compound; symmetry; case; functional; remark; result; experiment
Mo4Nb2Ta3; P-3m1; -; DFT-PBEsol; without LO-TO splitting; highest phonon wavenumber at q = 0 (without LO–TO splitting) 242 cm⁻¹; -
Ag4Au2Mn2Pd3; C2/m; ferromagnetic order; AM05; -; "electronic density of states near the Fermi level (within about 0.4 eV) 0.395 states/eV per atom; spin polarization near EF -24.97 %; maximum local spin moment 3.978 μB"; -
CoFeNd2O6; P4/mmm; -; PET-OMat-S (machine-learned potential); -; bulk elastic modulus 151 GPa; -
CdCu2Se2SiTe2; C2; -1% [001] uniaxial strain; hybrid DFT (HSE06); -; "calculated Eg^dir 1.385 eV; total energy per atom referenced to zero strain 0.383 meV atom⁻¹; applied uniaxial stress (σ > 0 for tension) -0.414 GPa"; -
C6H9AlF3NO; P2_1/c; -; rVV10; doubtful: two programs disagree under rVV10; hole effective mass mh* harmonically averaged over directions 4.365 m₀; -
Ba2MnNPt; P4/mmm; under 4 GPa; hybrid DFT (HSE06); -; average volume per atom 23.2 A^3/atom; -
Hg3Se2Te; P31m; -; PET-OMAD-S (machine-learned potential); -; average volume per atom 30.7 A^3/atom; -
Cu2O2Sr; I4_1/amd; +1% (001) biaxial strain; DFT-PBEsol; -; calculated Eg^dir 1.793 eV; Cu2O2Sr (I41/amd): band gap = 3.2 eV (p-type)
CHfSiW; R3m; under 20 GPa; DFT (r2SCAN); -; "unit cell dimension a 3.149 Å; cell length c 18.30 Å; mass per unit volume 12.76 g/cm³; mean nearest-neighbor separation 2.240 Å; shortest Hf–neighbor distance in the first coordination shell 2.199 Å; longest Hf bond length in the first coordination shell 2.199 Å"; -
CdSe7Zn6; R3m; -0.75% (0001) biaxial strain; r2SCAN+D3(BJ); -; "hole effective mass mh* harmonically averaged over directions 0.448 m₀; total energy per atom referenced to zero strain 1.045 meV atom⁻¹; mean in-plane normal stress in the tension-positive convention -0.968 GPa"; -
Al2Se3S2; Cm; -; PET-OMAD-S (machine-learned potential); -; bulk elastic modulus 30 GPa; -
Al2Au2GeO6; C2/m; -; hybrid DFT (HSE06); -; calculated Eg^dir 1.982 eV; -
Au4Ni3; I4/mmm; AFM, alternating (100) planes; DFT (r2SCAN); -; "electronic density of states near the Fermi level (within about 0.4 eV) 1.137 states/eV per atom; maximum local spin moment 0.036 μB"; -
ordered GeS1.5Se0.5; Pm; -; revTPSS; -; calculated band gap 0.22 eV; -
CoCrMn14; P4/mmm; -; MEAM (force field); -; "C44 61.22 GPa; ν_VRH 0.365; longitudinal acoustic velocity (polycrystalline average) 5.171 km/s; polycrystalline shear wave velocity 2.382 km/s; Debye temperature from elastic constants 345.6 K"; -
elemental rhodium; Fm-3m; -; HISS; -; average volume per atom 13.4 A^3/atom; volume = 13.75 Å³/atom (diffraction)